strontium orthovanadate (Sr3V2O8) (space group R-3m, No. 166), +3% (10-10) biaxial strain, out-of-plane dimension fixed
functional: vdW-DF-cx
calculated band gap Eg: 3.55 eV
experimental value: unstrained Sr3V2O8 (rhombohedral, R-3m): optical gap = 3.85 eV (fundamental absorption boundary, optical absorption)

SrMg4 (space group I4/m, No. 87)
functional: DFT (PBEsol)
cell volume per atom: 27.4 Å^3/atom
experimental value: SrMg4 (P63/mmc): volume = 30.15 Å³/atom (diffraction)

hexagonal MnCoGe (space group P63/mmc, No. 194), under uniaxial strain of +1.5% in the [11-20] direction
functional: PBEsol+DMFT
largest long-lived d-shell local moment in the paramagnetic state: 3.151 Bohr magnetons
largest equal-time local magnetic moment of any d shell: 3.390 Bohr magnetons

ordered Cd0.5Zn0.5Se (space group Pmc21, No. 26)
functional: DFT-LDA
remark: without LO-TO splitting
top zone-centre optical mode: 236 cm-1

HgZn4Te5 (space group I-4m2), at 8 GPa
functional: DFT (PBEsol)
remark: without LO-TO splitting
top zone-centre optical mode: 226 cm-1

hexagonal tricobalt nitride
functional: r2SCAN meta-GGA
cell volume per atom: 9.5 Å^3/atom

carborundum (SiC) (space group P42/mnm, No. 136), +1.6% (001) biaxial strain, out-of-plane dimension fixed
functional: r2SCAN meta-GGA
strain energy: 8.555 meV/atom
average in-plane normal stress (+ tensile, − compressive): 7.849 GPa

Cd3Zn2Se2Te3 (space group R3m), +1.5% biaxial strain in the (0001) plane
functional: r²SCAN+D3(BJ)
cell volume per atom: 30.0 Å^3/atom

Lu2O2Se (space group P-3m1)
functional: HSE06 hybrid DFT
calculated band gap Eg: 3.03 eV

HfCoNiSi3 (space group R3m), +0.5% biaxial strain in the (0001) plane
functional: r2SCAN meta-GGA
electronic density of states near the Fermi level (within about 0.2 eV): 0.318 states/eV per atom
strain energy: 0.626 meV/atom
average in-plane normal stress (+ tensile, − compressive): 1.394 GPa

In6As2Se3S (space group C2)
functional: PET-MAD-S 1.6 (machine-learned potential)
elastic Debye temperature θD: 247.1 K

delafossite PtCoO2
functional: PET-OMAD-S (machine-learned potential)
G_VRH: 103.8 GPa
VRH-averaged elastic modulus E: 274.5 GPa
single-crystal elastic constant C11: 373.4 GPa
single-crystal elastic constant C12: 151.7 GPa
single-crystal elastic constant C13: 174.3 GPa
single-crystal elastic constant C33: 654.7 GPa

Sm2ZnAl (space group P4/mmm)
functional: DFT (PBEsol)
B0: 44 GPa

LaYAuZn (space group P4mm)
functional: HSE06 hybrid DFT
remark: without LO-TO splitting
top zone-centre optical mode: 141 cm-1

ordered Cs0.5Rb0.5Te (space group Pmc21, No. 26), +2% (001) biaxial strain, out-of-plane dimension fixed
functional: HSE06 hybrid DFT
lowest q = 0 optical phonon frequency ν_opt (minus sign if imaginary): 26.20 cm-1

BaSrMgB2O6 (space group Cm, No. 8)
functional: r2SCAN meta-GGA
remark: without LO-TO splitting
top zone-centre optical mode: 1247 cm-1

Ba2LaZrO6 (space group C2/m, No. 12), -2.4% strain along [010], no Poisson relaxation
functional: DFT (PBEsol)
lowest q = 0 optical phonon frequency ν_opt (minus sign if imaginary): 78.43 cm-1

wurtzite GaN (space group P63mc), +3% shear strain between [0001] and [1-100]
functional: Tersoff (force field)
strain energy: 2.624 meV/atom
shear stress σs: 2.472 GPa

MoAl4 (space group I4/m, No. 87)
functional: SevenNet-0 (machine-learned potential)
remark: doubtful: it relaxed to a cell whose proportions differ from the given one's by over 8%
cell volume per atom: 15.3 Å^3/atom

Hf2Ta2CN2 (space group Imm2, No. 44)
functional: PET-OMat-S (machine-learned potential)
G_VRH: 145.6 GPa
VRH-averaged elastic modulus E: 364.0 GPa
Poisson's ratio νH in the Hill approximation: 0.250
polycrystalline longitudinal elastic wave velocity vl: 5.576 km s⁻¹
transverse wave speed cT in a polycrystalline solid: 3.219 km s⁻¹
elastic Debye temperature θD: 454.7 K

GeSbSe3 (space group R3m, No. 160)
functional: HSE06 hybrid DFT
electronic density of states near the Fermi level (within about 0.2 eV): 0.604 states/eV per atom

NaLaScNbO6 (space group R3, No. 146)
functional: HSE06 hybrid DFT
reciprocal of the direction-averaged inverse hole effective mass: 2.051 m0
G_VRH: 48.25 GPa
VRH-averaged elastic modulus E: 124.3 GPa
single-crystal elastic constant C11: 213.2 GPa
single-crystal elastic constant C12: 99.81 GPa
single-crystal elastic constant C13: 46.18 GPa

As2ZrO5 (space group Cmc21)
functional: r²SCAN+D3(BJ)
electron effective mass: 1.02 m0

CuAsS (space group P-3m1, No. 164)
functional: PET-OMat-S (machine-learned potential)
cell volume per atom: 19.7 Å^3/atom
experimental value: CuAsS (Pnma): volume = 19.37 Å³/atom (diffraction)